RPBE run on Be2SiO4 in R-3 finished: static permittivity = 6.4; vs observed: static permittivity 6.22
r2SCAN+D4 run on Ba1 O7 P2 Zn1 in P-1, #2 finished: static permittivity = 8.7
r2SCAN+U, with HSE06's ε∞ run on Ba3 Cr2 O8 in R-3m, #166 finished: static permittivity = 21.2
DFT (PBEsol) run on tetragonal KN3 finished: static permittivity = 5.8; vs observed: static permittivity 6.9
r2SCAN+U, with PBEsol+U's ε∞ run on Ba3NiSb2O9 in P63mc finished: static permittivity = 18.7; vs observed: Ba3NiSb2O9 (P63/mmc): static permittivity 14 (ceramic, at 7.8 GHz)
r2SCAN meta-GGA run on Ba1 La2 O5 Zn1 in I4/mcm, #140 finished: static permittivity = 31.4; vs observed: static permittivity 20.3 (polycrystal, microwave dielectric measurement)
PBE+D3 run on cubic InP in F-43m, #216 finished: static permittivity = 14.1; vs observed: static permittivity 12.6 (zincblende, 300 K)
r2SCAN+rVV10 run on La2Ti2O7 in P21 finished: static permittivity = 55.5; vs observed: static permittivity 50 (ceramic)
r2SCAN meta-GGA run on yttrium gallium garnet (Y3Ga5O12) finished: static permittivity = 12.5; vs observed: static permittivity 12.6 (garnet)
HSEsol run on Ca2AlTaO6 in P21/c finished: static permittivity = 20.3; vs observed: Ca(Al0.5Ta0.5)O3 (alloy, perovskite, P21/c): static permittivity 20 (ceramic, microwave frequency)
PBE0 run on alpha-KNO3 finished: static permittivity = 4.7; vs observed: static permittivity 4.37 (powder, 293 K, radio-frequency dielectric measurement)
DFT (PBEsol) run on Li2 Mo1 O4 in R-3, #148 finished: static permittivity = 5.5; vs observed: static permittivity 5.5 (ceramic, microwave frequency, sintered at 540 C)
r2SCANh run on 2H-GaS finished: static permittivity = 7.4; vs observed: static permittivity 8.63 (average over crystal directions)
r2SCAN+D4 run on NdAlO3 perovskite in R-3c, #167 finished: static permittivity = 22.9; vs observed: static permittivity 22.5
HSE06+D3 run on Ba3 O13 V4 in C2/c, #15 finished: static permittivity = 9.7; vs observed: static permittivity 9.6 (polycrystal, microwave dielectric measurement)
HSE06 hybrid DFT run on Ca2 H2 Mg5 O24 Si8 in C2/m, #12 finished: static permittivity = 6.6; vs observed: static permittivity 7.6 (tremolite)
B3LYP run on rock-salt RbI finished: static permittivity = 5.7; vs observed: static permittivity 4.91 (290 K)
DFT-LDA run on Ba2 O7 Si2 Zn1 in C2/c, #15 finished: static permittivity = 9.2; vs observed: static permittivity 7 (polycrystal, microwave measurement)
revPBE+D3 run on Ruddlesden-Popper Sr2TiO4 in I4/mmm, #139 finished: static permittivity = 68.2; vs observed: static permittivity 39.41 (tetragonal Ruddlesden-Popper n=1, ceramic, Hakki-Coleman dielectric resonator)
DFT (PBE) run on Ni3(BO3)2 kotoite finished: static permittivity = 10.3
BLYP run on BaMgF4 in Cmc21 finished: static permittivity = 12.9; vs observed: BaMgF4 (Cmc21): static permittivity 10 (film)
revPBE+D3 run on rock-salt RbCl in Fm-3m, #225 finished: static permittivity = 5.3; vs observed: static permittivity 4.92 (298 K)
HSE06 hybrid DFT run on siderite (FeCO3) finished: static permittivity = 7.9; vs observed: static permittivity 7 (siderite, mineral, radio to microwave frequency)
PBE+U run on 2H-MoSe2 finished: static permittivity = 14.7; vs observed: static permittivity 20 (in the basal plane)